When RuPdSi4 (R-3m) is calculated with GGA-PBEsol, the V/N is 15 Å^3/atom.
When AlB3Sb4 (Amm2) is calculated with rVV10, the ρ_calc is 4.378 g/cm3, the average nearest-neighbor distance is 2.255 Å, the length of lattice vector a is 3.904 Å, the b lattice parameter is 15.36 Å, the lattice parameter c is 13.83 Å and the average distance from the Sb site to the atoms in its nearest-neighbour shell is 2.268 Å.
We ran GGA-PBEsol on LiAg2H6 (P321) (+3% biaxial strain in the (10-10) plane) and found that its lattice parameter c is 4.451 Å, its ρ_calc is 4.561 g/cm3, its average nearest-neighbor distance is 1.828 Å, its min. H–1NN distance is 1.800 Å, its largest H–ligand distance in the first coordination shell is 1.982 Å and its out-of-plane strain normal to (101̄0) is -1.869 %.
When L11 CoPt (AFM stacking of FM (112̄0) layers) is calculated with GGA-PBEsol, the DOS within ~0.4 eV of E_F is 1.895 states/eV per atom, the maximum spin magnetic moment on a single atom is 1.463 μB and the E − E(FM start) is 259.7 meV per Co atom. In the lab, CoPt (CuAuI type, P4/mmm) shows an ordered moment of 1.6 μB (for Co, ordered).
We ran GGA-PBEsol on a two-dimensional (2D) nanosheet of Bi₃AsSeSTe₄ (in the Bi₃SbSeSTe₄ lattice) and found that its average nearest-neighbor distance is 2.876 Å, its distance between the outermost atomic planes is 7.251 Å and its mean As-site bond distance (CN = 6) is 2.831 Å.
We ran MACE-MPA-0 (machine-learned potential) on BaPdNiAs₂ (I4̄m2) (biaxially strained by -0.5% in the (110) plane) and found that its strain energy is 0.233 meV per atom and its average in-plane stress (tensile positive) is -0.349 GPa.
We ran PET-OMat-S (machine-learned potential) on Hf3MoN4 (Imm2) (remark: without LO-TO splitting) and found that its highest Γ-point phonon frequency is 629 cm⁻¹.
We ran HSE on WN (P6₃mc) and found that its calculated band gap is 0.0 eV.
When Hf2TiSnS8 (Cm) (-3% biaxial strain in the (100) plane) is calculated with PBE+D3(BJ), the length of lattice vector a is 13.14 Å, the b lattice parameter is 3.455 Å, the lattice parameter c is 12.05 Å, the ρ_calc is 5.354 g/cm3, the average nearest-neighbor distance is 2.469 Å and the min. Ti–1NN distance is 2.374 Å.
We ran GGA-PBE on rutile NbO2 (P42/mnm) and found that its V/N is 12 Å^3/atom. In experiments on NbO2 (I41/a), the volume is 11.71 Å³/atom (diffraction).
We ran DFT-LDA on a sheet of Ga3Se2S (remark: doubtful) and found that its E_vac − E_CBM is 4.1 eV.
When TiNbN2 (P4/mmm) (-1.6% uniaxial strain along [001]) is calculated with AM05 (remark: doubtful: the k-mesh, or the interpolation on it, may be too coarse), the DOS within ~0.2 eV of E_F is 0.449 states/eV per atom and the ⟨v_F⟩ is 7.862 10⁵ m/s.